DFT results

With PBE, we obtain for BiSbAs2O10 [P-1] (-2% isotropic strain within the (100) plane) a lattice constant a of 5.559 Å, a lattice constant b of 5.651 Å, a lattice constant c of 7.251 Å, a density of 5.276 g/cm³, a mean distance to the nearest neighbour of 1.794 Å and a shortest distance from Bi to its first shell of neighbours of 2.058 Å.

Experimentally, NbC (Fm-3m) has a volume of 11.16 Å³/atom (diffraction). With PBE, we obtain for rock-salt NbC [Fm-3m] a volume of 11.3 Å³ per atom.